First-principles data

Ti3Ru intermetallic (space group P4/mmm, #123); DFT-r2SCAN; volume per atom 15.8 Å³/atom
B19 VPt (space group Pmma, #51), -0.8% axial strain in the [010] direction; r2SCAN+SOC; volume per atom 13.9 Å³/atom; vs experiment: unstrained VPt (P4/mmm): volume 14.08 Å³/atom (diffraction)
Al1 Au4 Ba2 Ga1 Ge2 (space group C222, #21); r2SCAN+rVV10; volume per atom 22.7 Å³/atom
PtNiAgAl3 (space group P4mm); MACE-MPA-0 (machine-learned potential) (remark: doubtful: it relaxed to a cell whose proportions differ from the given one's by over 8%); volume per atom 14.4 Å³/atom